| Compound | Symmetry | System | Functional | Remark | Result | experimental value |
|---|---|---|---|---|---|---|
| ZrAs (zirconium monoarsenide) | #216 | - | WC | - | atomic volume 27.0 Å3/atom | ZrAs (P63/mmc): volume 20.16 Å³/atom (diffraction) |
| MoTiSSe3 | #156 | at a pressure of 3 GPa | rev-vdW-DF2 | - | unit cell dimension a 3.345 Å; length of lattice vector c 11.70 Å; crystallographic density Dx 6.048 g/cm³; avg. NN distance rNN 2.494 Å; average Mo-site bond length (6 nearest neighbors) 2.551 Å | - |
| Pb3GeSn2 | #44 | - | SevenNet-0 (machine-learned potential) | doubtful: it relaxed to a cell whose proportions differ from the given one's by over 8% | formation energy 0.17 eV per atom | - |
| La5YO9 | #146 | (0001)-plane biaxial strain: +2.4% | DFT-PBE | - | relative change in the (0001) interplanar spacing -2.882 % | - |